Calculated properties

| Compound | Space group | Case | Theory | Magnetic moment per atom [μB per atom] | lab value |
|---|---|---|---|---|---|
| RbNiSbF6 | P3 | - | optPBE-vdW | 0.22 | - |
| LaCo2As2 | Fmmm | - | WC | 0.35 | LaCo2As2 (I4/mmm): saturation moment per atom = 0.2 μB (single crystal, 2 K, magnetization against field) |
| LuTi2Co3 | P4/mmm | - | r2SCAN | 0.36 | - |
| YMnPb | P6_3/mmc | with the lattice vectors of ScMnPb | r²SCAN+rVV10 | 1.09 | - |